Ge3Sn3N8 [No. 5] | DFT-PBE | computed largest E_g near the Fermi energy: 0.569 eV | computed E_gap (HOMO-LUMO): 0.569 eV
24H-CdI2, free-standing 2D crystal, N = 3 layers | PBE+D3(BJ) | m_e*: 0.51 m_e
YMoSe3 [No. 156], free-standing 2D crystal, 1L | PBE+rVV10L | DOS near E_F (about ±0.2 eV): 0.456 states/eV per atom | spin polarisation of the electronic states near the Fermi level: 11.92 % | highest spin moment of any atom: 1.039 Bohr magnetons
ZnTe, slab cut parallel to the (110) plane, ~9 Å thick | HSE06@PBE | computed minimum direct band gap: 2.526 eV
InVC2 [No. 160], (11-20) slab, 10.2 Å thick film | rSCAN | electron affinity (EA): 3.9 eV
MgCdAl3GaO8 [No. 160] | MACE-MPA-0+D3(BJ) (machine-learned potential) | Hill-averaged shear modulus G_H: 71.68 GPa | Hill-averaged Young's modulus: 189.6 GPa | frequency of the highest optical mode at Γ in the computed cell: 785.5 cm⁻¹ | energy of mixing ΔE_mix (reference states: MgCdGa4O8 and MgCdAl4O8, both in space group F-43m): 3.608 meV/atom
MgHgSeTe [No. 160] | HSE06@PBE | computed bandgap energy: 1.0 eV
GaAl7N6P2 [P1], neutral N vacancy (site 5 of 6), 32-atom cell | DFT-PBE (remark: doubtful: the moment doesn't fit the electron count, so bands are partly filled on this k-mesh) | total spin moment m_s of the cell: 0.623 Bohr magnetons | highest spin moment of any atom: 0.126 Bohr magnetons
CoNiB2 [No. 38], (010) slab, 4.3 Å thick film | DFT-r2SCAN | computed bandgap energy: 0.0 eV
Na4PdPtAs4 [No. 12], (100) slab, 20.4 Å thick film | PW91 (remark: doubtful: it includes the strain energy of another functional's geometry) | surface formation energy: 0.3 J/m²
KSbS2 [No. 15], neutral antisite sulfur on the antimony sublattice (S_Sb), 32 atoms/cell | HSE06@PBE | computed largest E_g near the Fermi energy: 1.044 eV | computed E_gap (HOMO-LUMO): 0.922 eV | total spin moment m_s of the cell: 1 Bohr magnetons | highest spin moment of any atom: 0.236 Bohr magnetons; vs measured: undoped KSbS2 (C2/c): band gap 1.67 eV (polycrystal, 300 K, database entry flagged as not calculated)
CaMnSi [No. 129] | DFT-PBEsol | formation energy from the elements: -0.4 eV per atom
WTiO4 [Cmmm], (010) surface, 3.5 Å film | PET-MAD-S 1.6 (machine-learned potential) | surface formation energy: 1.3 J/m²
CdZn3O4 [No. 156], neutral zinc monovacancy (V_Zn) (site 1 of 3), 32 atoms/cell | DFT-PBEsol | average outward breathing displacement of the defect's nearest neighbours: 0.159 Å | largest displacement magnitude among host-lattice atoms: 0.173 Å
Sn3Ge5S4Se4 [No. 6], free-standing 2D crystal, N = 2 layers | rev-vdW-DF2 | reciprocal of the direction-averaged inverse hole effective mass: 0.309 m_e
WRuO4 [Cmmm] | MS2 | DOS near E_F (about ±0.4 eV): 0.381 states/eV per atom
LaY [No. 187], (11-20) slab, 7.1 Å thick film | DFT-PBE | work function: 2.9 eV
Th3Al2 [No. 127], neutral thorium monovacancy (V_Th) (6-fold site), 30 atoms/cell | DFT-r2SCAN | average outward breathing displacement of the defect's nearest neighbours: -0.369 Å | largest displacement magnitude among host-lattice atoms: 0.436 Å
AlSb, (110) slab, 8.8 Å thick film | DFT (LDA) | surface formation energy: 0.7 J/m²
Ta2O5 [No. 65], (010) slab, 6.5 Å thick film | DFT-PBEsol | electron affinity (EA): 3.7 eV; vs measured: Ta2O5 (phase not stated): electron affinity 3.3 eV
Ag2F [No. 164], (11-20) slab, 7.2 Å thick film | DFT-PBE (remark: doubtful: it includes the strain energy of another functional's geometry) | surface formation energy: 0.5 J/m²
Sc2F3Br3, selenium at the bromine position (Se_Br) in a sheet, 1 out of 12 | WC (remark: doubtful) | electron affinity (EA): 5.3 eV
Na2HF [No. 123], (110) slab, 7.0 Å thick film | PBEsol+D3(BJ) | computed bandgap energy: 3.8 eV
Zr3WCo2Si3 [Amm2] | DFT-PBE | DOS near E_F (about ±0.4 eV): 0.574 states/eV per atom